Calculated properties

CuMg2InS4 (space group I-42m)
functional: DFT (r2SCAN)
isotropic average of the static dielectric tensor: 8.0
mean polar optical phonon energy: 43 meV
mean phonon energy: 27 meV

ZnSnSbP (space group Cc)
functional: DFT (r2SCAN)
isotropic average of the static dielectric tensor: 16.0
mean polar optical phonon energy: 32 meV
mean phonon energy: 21 meV

shandite-type Co3InSnS2
functional: DFT (r2SCAN)
isotropic average of the static dielectric tensor: 51.2
mean polar optical phonon energy: 21 meV
mean phonon energy: 27 meV

chalcopyrite ZnGeAs2
functional: DFT (r2SCAN)
isotropic average of the static dielectric tensor: 15.1
mean polar optical phonon energy: 33 meV
mean phonon energy: 22 meV

BaSi2O5 (space group Pnma)
functional: DFT (r2SCAN)
isotropic average of the static dielectric tensor: 7.6
mean polar optical phonon energy: 48 meV
mean phonon energy: 59 meV
lab value: static permittivity 6.7 (polycrystal, 92% dense, Hakki-Coleman resonator)

wurtzite GaN (space group P63mc)
functional: DFT (r2SCAN)
isotropic average of the static dielectric tensor: 9.8
mean polar optical phonon energy: 92 meV
mean phonon energy: 53 meV
lab value: static permittivity 8.9 (wurtzite)

Ruddlesden-Popper Ba2ZrO4 (space group I4/mmm)
functional: DFT (r2SCAN)
isotropic average of the static dielectric tensor: 36.8
mean polar optical phonon energy: 59 meV
mean phonon energy: 31 meV

rock-salt MgS (space group Fm-3m)
functional: DFT (r2SCAN)
isotropic average of the static dielectric tensor: 14.8
mean polar optical phonon energy: 50 meV
mean phonon energy: 28 meV
lab value: static permittivity 11 (rock salt)

CuPt2S4 (space group P2/m)
functional: DFT (r2SCAN)
isotropic average of the static dielectric tensor: 17.9
mean polar optical phonon energy: 26 meV
mean phonon energy: 29 meV

GaAlP2 (space group R3m)
functional: DFT (r2SCAN)
isotropic average of the static dielectric tensor: 10.5
mean polar optical phonon energy: 54 meV
mean phonon energy: 35 meV

B4C (space group Cm)
functional: DFT (r2SCAN)
isotropic average of the static dielectric tensor: 7.8
mean polar optical phonon energy: 90 meV
mean phonon energy: 93 meV
lab value: B4C (rhombohedral, R-3m): static permittivity 10

Ag2InAlTe4 (space group I-4)
functional: DFT (r2SCAN)
isotropic average of the static dielectric tensor: 10.7
mean polar optical phonon energy: 23 meV
mean phonon energy: 15 meV